* cubic Ni2TiAl in Fm-3m, cubic: MS2 mean atomic volume 12.5 Å3/atom
* cubic Fe2MnGa in Fm-3m, cubic: RPBE mean atomic volume 11.8 Å3/atom
* cubic ytterbium dialuminide in Fd-3m, cubic: AM05 mean atomic volume 19.6 Å3/atom
* alpha-scandium: BLYP mean atomic volume 25.0 Å3/atom; vs experimental value: volume 24.97 Å³/atom (diffraction)
* monoclinic KSb in P21/c, monoclinic: PBE0 mean atomic volume 38.7 Å3/atom; vs experimental value: volume 37.39 Å³/atom (diffraction)
* hexagonal chromium gallium carbide in P63/mmc, hexagonal: PBE+D3 mean atomic volume 10.9 Å3/atom
* Heusler Co2MnSn: B3LYP mean atomic volume 15.0 Å3/atom; vs experimental value: volume 13.57 Å³/atom (diffraction)
* CsCl-type CsBr in Pm-3m: optB86b-vdW mean atomic volume 38.7 Å3/atom